Ru$_2$Co$_2$Cu$_3$Al$_7$ (P4mm), at 3 GPa by GGA-PBE → volumetric change -1.897 %
ZrSnSe$_4$ (I$\bar{4}$), +4.5% biaxial strain in the (110) plane by GGA-PBEsol → lattice parameter c 11.41 Å, density 4.558 g/cm^3, ⟨d$_{NN}$⟩ 2.543 Å, shortest Sn–neighbor distance in the first coordination shell 2.556 Å, longest Sn–X distance (X = first-shell neighbor) 2.563 Å, strain component in the direction normal to (110) -2.935 %
AlB2-type HfB$_2$ by GGA-PBEsol → a 3.128 Å, lattice parameter c 3.455 Å, density 11.35 g/cm^3, ⟨d$_{NN}$⟩ 2.037 Å; vs measured: a = 3.141 Å (hexagonal), density = 11.2 g/cm³ (AlB2 type, X-ray density)
MgZn$_2$O$_3$ (P6$_3$mc) by HSE06@PBE → calculated lowest direct band-gap energy E$_{dir}$ 3.065 eV; vs measured: MgZn2O3 (alloy, P63mc): band gap = 3.99 eV (film, optical transmission)